{"formula": "2H-AgAlO2", "xc": "PBE", "D_calc [g/cc]": 6.087, "⟨dNN⟩ [angstrom]": 1.986, "lattice parameter along the a axis [angstrom]": 2.917, "unit-cell edge length c [angstrom]": 12.35, "average nearest-neighbor distance at the 6-coordinate Al site [angstrom]": 1.939, "measured": "a = 2.896, c = 12.219 Å (diffraction)"}
{"formula": "CuSbSe2", "sg": "R3m", "xc": "PBE", "D_calc [g/cc]": 5.361, "⟨dNN⟩ [angstrom]": 2.525}
{"formula": "Hg3K2S8Si2", "sg": "C2", "xc": "PBEsol", "D_calc [g/cc]": 4.388, "⟨dNN⟩ [angstrom]": 2.326, "lattice parameter along the a axis [angstrom]": 9.523, "lattice constant b [angstrom]": 8.263, "unit-cell edge length c [angstrom]": 9.578, "lattice parameter β (conventional cell) [degrees]": 94.60}
{"formula": "CdZn4O5", "sg": "R3m", "xc": "PBE", "D_calc [g/cc]": 5.698, "⟨dNN⟩ [angstrom]": 2.012, "lattice parameter along the a axis [angstrom]": 3.326, "unit-cell edge length c [angstrom]": 41.42, "average nearest-neighbor distance at the 4-coordinate Cd site [angstrom]": 2.190}